Simulation summary

Q: What does PET-OMat-S (machine-learned potential) give for SrZnIn₃ (space group Fmm2)?
A: The volume is 26.9 Å3/atom.

Q: What does r²SCAN give for NiSiO₃ (space group C2/c)?
A: The volume is 10.7 Å3/atom.

Task: estimate the PET-OMAD-S (machine-learned potential) result for W₅Mo (space group P4/mmm).
Answer: volume 15.6 Å3/atom

Task: estimate the GGA-PBEsol result for Ni₆Co₅Pt (space group Pm).
Answer: volume 10.9 Å3/atom

Q: What does SevenNet-l3i5+D3(BJ) (machine-learned potential) give for HgSe (space group Pnma) (remark: doubtful: it relaxed to a cell whose proportions differ from the given one's by over 8%)?
A: The volume is 27.1 Å3/atom.
Measurements on HgSe (F-43m) find a volume of 27.98 Å³/atom (diffraction).

Q: What does r²SCAN give for Sr4Pt2Cd6Al5Ga3 (space group Fmm2)?
A: The volume is 22.9 Å3/atom.

Q: What does GGA-PBEsol give for Ni2HfGe2 (space group I4/mmm)?
A: The volume is 14.3 Å3/atom.

Q: What does MACE-MPA-0 (machine-learned potential) give for InNbO₄ (space group C2)?
A: The volume is 12.7 Å3/atom.
In the lab, InNbO4 (P2/c) shows a volume of 11.96 Å³/atom (diffraction).

Task: estimate the GGA-PBEsol result for Ga₇N₃Sb₄ (space group R3).
Answer: volume 19.3 Å3/atom

Q: What does r²SCAN give for ordered Ta₀.₇₅Nb₀.₂₅Pd₂ (space group Immm)?
A: The volume is 15.8 Å3/atom.

Task: estimate the PET-OMat-S (machine-learned potential) result for AgRh₃NiPt₄ (space group Fmm2).
Answer: volume 14.8 Å3/atom

Task: estimate the HSE result for CsRbHCl (space group R3m).
Answer: volume 35.4 Å3/atom

Task: estimate the r²SCAN result for La₂Zr₂BiSb (space group Fmm2).
Answer: volume 28.9 Å3/atom

Task: estimate the r²SCAN result for RbTlLaInO₄ (space group P2/m).
Answer: volume 17.5 Å3/atom

Q: What does EAM (force field) give for Mg₂Zr₂Ti (space group I4/mmm)?
A: The volume is 21.2 Å3/atom.

Task: estimate the SG4 result for Hf₃ZrNi₄Ga₂BiSb (space group C2).
Answer: volume 17.7 Å3/atom

Q: What does GGA-PBEsol give for Ta₄Nb₂V (space group P2₁/m)?
A: The volume is 17.0 Å3/atom.

Task: estimate the AM05 result for ScIn₂CrO₆ (space group R3).
Answer: volume 11.6 Å3/atom

Task: estimate the HSE result for YGaN₂ (space group P3₁21).
Answer: volume 13.7 Å3/atom

Task: estimate the GGA-PBEsol result for Ca2MgTeS2 (space group Immm).
Answer: volume 23.5 Å3/atom

Task: estimate the r²SCAN result for ordered Ag₂Al₀.₅Ga₀.₅ (space group Pm).
Answer: volume 16.7 Å3/atom

Task: estimate the GGA-PBEsol result for Ta₂PtPd₄ (space group C2/m).
Answer: volume 15.2 Å3/atom

Task: estimate the HSE result for NiAg₂Ir₄ (space group Cm).
Answer: volume 14.3 Å3/atom

Q: What does MACE-MPA-0 (machine-learned potential) give for MgCdHgZnS₄ (space group I4̄)?
A: The volume is 24.0 Å3/atom.